First-principles data

When tetragonal ZnCs₂F₅ (P4/mmm) (biaxially strained by +1% in the (001) plane) is calculated with hybrid DFT (HSE06), the theoretical Eg is 0.00 eV.
When TaRuP (F-43m) is calculated with DFT (r2SCAN), the CBM effective mass is 0.30 m₀.
We ran hybrid DFT (HSE06) on D019 Ir₃Mo (biaxially strained by +1.5% in the (0001) plane) and found that its DOS near EF (about ±0.2 eV) is 0.429 states/eV per atom, its strain-induced change in total energy is 15.43 meV per atom and its average of the two in-plane principal stresses (tension taken as positive) is 10.99 GPa.
We ran SOGGA on monoclinic CdAg₂SiSe₃Te (Cm) (biaxially strained by +1.5% in the (100) plane) and found that its volume is 26.3 Å^3/atom.
We ran WC on orthorhombic InSbO₄ (Cmcm) (with the lattice vectors of InAsO₄) and found that its theoretical direct gap Eg,dir is 0.733 eV.
When NbRhSb (F-43m) is calculated with DFT (r2SCAN), the DOS near EF (about ±0.2 eV) is 1.429 states/eV per atom, the mean carrier speed at the Fermi energy is 2.051 10⁵ m/s, the Hill shear modulus is 36.30 GPa, the E_VRH is 101.5 GPa, the elastic stiffness constant C11 is 215.0 GPa and the elastic stiffness constant C12 is 143.4 GPa.
We ran DFT (PBEsol) on rhombohedral Sn₂Cs₂O₃ (R3̄m) (remark: without LO-TO splitting) and found that its highest Γ-point phonon frequency is 647 1/cm.
We ran r2SCAN+SOC on trigonal IrLiTe₂ (P3̄m1) (+4.5% [112̄0]/[11̄00] shear strain) (remark: doubtful: the gap is so narrow that the bands may be crossed or inverted) and found that its theoretical Eg is 0.11 eV.
When tetragonal SnSi₆C₇ (I4̄m2) is calculated with DFT (r2SCAN), the volume is 11.0 Å^3/atom.
When InRhPdZn (F-43m) is calculated with optB88-vdW, the ΔEf is -0.43 eV per atom.
When cubic CuPt₆Sb (Fm3̄m) is calculated with SG4, the ΔEf is -0.17 eV per atom.
When KTaSe2 (P-6m2) is calculated with DFT (PBEsol), the Debye characteristic temperature from elastic data is 276.4 K.
When orthorhombic Al₂InNP₂ (Imm2) is calculated with DFT (PBEsol), the lowest zone-center optical phonon frequency (negative if imaginary) is 121.6 1/cm.
When orthorhombic Al₃Ga₅Sb₄As₄ (Amm2) (+3% uniaxial deformation along [100], cell otherwise fixed) is calculated with hybrid DFT (HSE06), the theoretical direct gap Eg,dir is 0.698 eV.
We ran hybrid DFT (HSE06) on trigonal AlIn₃As₂P₂ (P3m1) and found that its theoretical direct gap Eg,dir is 1.297 eV.
We ran hybrid DFT (HSE06) on tetragonal MgCdO₂ (P4/mmm) (remark: without LO-TO splitting) and found that its highest Γ-point phonon frequency is 509 1/cm.
When Cd4MgSe5 (R-3m) is calculated with SevenNet-l3i5 (machine-learned potential), the volume is 23.2 Å^3/atom.
We ran DFT (PBEsol) on monoclinic Tl₂CaI₄ (C2/m) (remark: doubtful: the cell's symmetry or starting geometry may have kept it from a lower structure) and found that its theoretical Eg is 2.30 eV.
We ran M06 on spinel Si₃N₄ and found that its theoretical Eg is 5.74 eV. In experiments on it, the band gap is 4.85 eV (powder, soft X-ray emission and absorption).
We ran DFT (PBEsol) on vacancy-ordered double perovskite ZrCs₂Br₆ and found that its volume is 35.0 Å^3/atom.
We ran PBEsol+SOC on cubic Cu₂AgTa (Fm3̄m) (remark: doubtful: it includes the strain energy of another functional's geometry) and found that its ΔEf is 0.20 eV per atom.
We ran DFT (r2SCAN) on Bi2Te3-type In2Te3 (R-3m) (+2.4% uniaxial strain along [0001], other dimensions held) and found that its DOS near EF (about ±0.2 eV) is 0.266 states/eV per atom.
We ran DFT (PBEsol) on LaZrBi (P4/nmm) (remark: without LO-TO splitting) and found that its highest Γ-point phonon frequency is 199 1/cm.
We ran DFT (PBEsol) on tetragonal Al₂AgV (P4/mmm) and found that its bulk elastic modulus is 130 GPa.